monoclinic CuCdGaTe3 [Cm, no. 8] by r2SCAN meta-GGA (remark: without LO-TO splitting) → top zone-centre optical mode 213 cm⁻¹
tetragonal Mg4RhCd [P4/mmm, no. 123] by r2SCAN meta-GGA (remark: without LO-TO splitting) → top zone-centre optical mode 346 cm⁻¹
tetragonal SrCu2SiS4 [I-42m, no. 121] by PET-MAD-S 1.6 (machine-learned potential) (remark: without LO-TO splitting) → top zone-centre optical mode 511 cm⁻¹
tetragonal B7N4P3 [I-4m2, no. 119], at 3 GPa by DFT (PBEsol) (remark: without LO-TO splitting) → top zone-centre optical mode 1068 cm⁻¹
scheelite-type BaWO4 [I41/a, no. 88], -1% biaxial strain in the (001) plane by DFT (PBEsol) (remark: without LO-TO splitting) → top zone-centre optical mode 923 cm⁻¹ [experiment: unstrained BaWO4 (scheelite, tetragonal, I41/a): highest zone-centre phonon 924 cm⁻¹ (powder, Raman)]
ω-Ti, +1.2% uniaxial strain along [1-100] by DFT (PBEsol) (remark: without LO-TO splitting) → top zone-centre optical mode 223 cm⁻¹
SrHfO3 [Cmcm] by r2SCAN+D3(BJ)-ATM (remark: without LO-TO splitting) → top zone-centre optical mode 748 cm⁻¹
cubic Ni3InC [Pm-3m, no. 221] by HSE06 hybrid DFT (remark: without LO-TO splitting) → top zone-centre optical mode 524 cm⁻¹